Crystal, Space group, System, Theory, Remark, Result, experiment
HfTiN2F2, "P-4m2, #115", -, PBEsol, without LO-TO splitting, highest optical phonon frequency at Γ 654 1/cm, -
Zr2Fe3Ga, "P6_3/mmc, #194", +1.6% isotropic strain within the (10-10) plane, SevenNet-l3i5 (machine-learned potential), -, V/N 15 Å^3/atom, -
SnPb8Si, Cm, -, r2SCAN, -, V/N 39 Å^3/atom, -
AuGaAl2Sb4, Cm, -, r2SCAN, -, density 5.726 g/cc; average nearest-neighbor distance 2.653 angstrom; cell parameter a 14.64 angstrom; unit-cell edge length b 4.323 angstrom; lattice parameter c 7.531 angstrom; angle β between the conventional lattice vectors a and c 100.6 deg, -
Tc2Al, I4/mmm, -1.5% uniaxial strain along [001], r2SCAN, -, density of states within about 0.2 eV of the Fermi energy 0.537 states/eV per atom; ⟨vF⟩ 4.449 10⁵ m/s; elastic strain energy 1.723 meV atom⁻¹; uniaxial stress (tension positive) -2.569 GPa, -
CrPt2CoO4, "P-1, #2", +2.4% isotropic strain within the (010) plane, PBEsol, -, density of states within about 0.4 eV of the Fermi energy 0.319 states/eV per atom; largest local magnetic moment (spin contribution) 2.170 Bohr magnetons; avg. in-plane stress (+ = tension) 9.707 GPa, -
WSeTe, -, "2D sheet, biaxial strain ε∥ = +1.6%", SevenNet-l3i5 (machine-learned potential), -, elastic strain energy 6.269 meV atom⁻¹; mean in-plane 2D stress (positive = tensile) 1.794 N/m, -
CsCl-type CoAl, -, -, PBE, -, density 6.117 g/cc; average nearest-neighbor distance 2.474 angstrom; cell parameter a 2.857 angstrom; mean Co-site bond distance (CN = 8) 2.474 angstrom, "density 6.14 g/cm³ (B2, from lattice parameters), a = 2.86 Å"
Ga2Al3As4Sb, "R3m, #160", -, AM05, doubtful: it includes the strain energy of another functional's geometry, formation enthalpy -0.3 eV atom⁻¹, -
K5NaSe3, "P-62m, #189", -, revPBE+D3(BJ), -, V/N 35 Å^3/atom, -
CdTe, "P6_422, #181", -, PBEsol, -, wavenumber of the lowest-lying optical phonon at the Brillouin zone centre (negative if imaginary) 16.88 1/cm, -
ordered Ga0.25Al0.75N, "P-4m2, #115", -3.6% isotropic strain within the (110) plane, GW (G₀W₀@PBE), -, calculated bandgap 4.4 eV, "Ga0.25Al0.75N (alloy, wurtzite, P63mc): band gap 5.25 eV (film, 300 K, deep-UV photoluminescence)"
ordered In0.5Ga0.5P, "Pmn2_1, #31", -, PBEsol0, -, "calculated direct gap Eg,dir 2.407 eV", "In0.5Ga0.5P (alloy, F-43m): band gap 1.9 eV (295 K)"
Mn4O3S3, "R32, #155", +1.5% isotropic strain within the (0001) plane, HSEsol, "doubtful: the step to a band edge, which was taken from another method's bands, may not hold here", calculated bandgap 0.7 eV, -
CaOs4Sb12 skutterudite, -, -, r2SCAN, -, V/N 24 Å^3/atom, -
diamond-cubic Ge, -, -, PBEsol, -, Voigt–Reuss–Hill shear modulus 45.83 GPa; Hill Young's modulus EH 112.0 GPa; elastic stiffness coefficient c11 112.7 GPa; elastic stiffness coefficient c12 44.46 GPa; elastic stiffness coefficient c44 55.84 GPa; ν_VRH 0.222, "shear modulus 54.8 GPa, Young's modulus 128 GPa, C11 128.53 GPa (single crystal, 293 K, high purity), C12 48.23 GPa (single crystal, 298 K), C44 67.1 GPa (diamond structure), Poisson's ratio 0.26 (diamond, 300 K)"